{"compound": "Tm2PbTe", "space_group": "I41/amd", "method": "hybrid DFT (HSE06)", "remark": "4f levels left out", "calculated electronic band gap [eV]": 0.0}
{"compound": "triclinic potassium tin telluride K2SnTe3", "space_group": "P-1, No. 2", "method": "hybrid DFT (HSE06)", "formation energy per atom [eV/atom]": -0.8}
{"compound": "triclinic copper titanium tantalum oxide Cu8Ti15TaO40", "space_group": "P1, No. 1", "method": "hybrid DFT (HSE06)", "formation energy per atom [eV/atom]": -2.5}
{"compound": "trigonal gadolinium copper bromide GdCuBr", "space_group": "P-3m1, No. 164", "method": "r2SCAN+rVV10", "maximum on-site magnetic moment [Bohr magnetons]": 7.14, "saturation magnetization [T]": 0.00, "abs(P(EF)) [%]": 0.00, "energy by which FM order is favored over the best competing order [meV per magnetic atom]": -11}
{"compound": "orthorhombic intermetallic Ta5Au", "space_group": "Cmmm, No. 65", "system": "dilute Al dopant", "method": "DFT (r2SCAN)", "enthalpy of solution of Al [eV]": -0.97, "ΔH_sol(Al) at saturation [eV]": -0.11, "lattice volume change per dissolved aluminum atom [Å3]": -2.7}
{"compound": "Ba24Sr7YbO32", "space_group": "R3m", "method": "r2SCAN0", "net spin moment [μ_B/atom]": 0.0}
{"compound": "2H delafossite copper aluminum oxide (10-10)", "method": "r2SCAN+U+rVV10", "E_surf [J/m2]": 1.4}
{"compound": "tetragonal tantalum gallium silicide Ta5Ga2Si", "space_group": "I4/mcm, No. 140", "method": "DFT (r2SCAN)", "bulk modulus [GPa]": 210}
{"compound": "triclinic AuSeO3", "space_group": "P-1, No. 2", "method": "DFT (r2SCAN)", "mass density [g/cm3]": 6.61, "E_hull (compound itself excluded from the hull) [meV atom⁻¹]": 22, "cohesive energy per atom [eV/atom]": 3.37}
{"compound": "Fe8AuSe15", "space_group": "P1", "system": "(011) surface", "method": "DFT (r2SCAN)", "E_surf [J/m2]": 0.3}
{"compound": "wurtzite magnesium telluride", "experimental value": "volume = 33.00 Å³/atom (diffraction)", "method": "hybrid DFT (HSE06)", "atomic volume [Å³/atom]": 34}
{"compound": "tetragonal silver indium tin selenide AgInSnSe4", "space_group": "I-4, No. 82", "method": "r2SCAN+rVV10", "formation energy per atom [eV/atom]": -0.5}